| compound | space group | case | functional | volume [Å³/atom] | lab value |
|---|---|---|---|---|---|
| Au5Al | P4/mmm | - | MS1 | 17 | - |
| Sc2TiN | Immm | - | PET-OMAD-S (machine-learned potential) | 16 | - |
| HfRh2Cu | P4/mmm, tetragonal | - | TPSS | 15 | - |
| Ga7Al | Fm-3m | - | LAK | 18 | - |
| Ta2NiAl3 | R-3m | - | rVV10 | 15 | - |
| Mg2Si | Fm-3m | - | PET-OMat-S (machine-learned potential) | 22 | volume = 21.34 Å³/atom (diffraction) |
| CuIr3 | Cmmm | -1.2% uniaxial strain along [100] | PBEsol | 14 | - |
| Tl3VO4 | Imm2 | -0.75% uniaxial strain along [100] | MACE-MPA-0 (machine-learned potential) | 22 | - |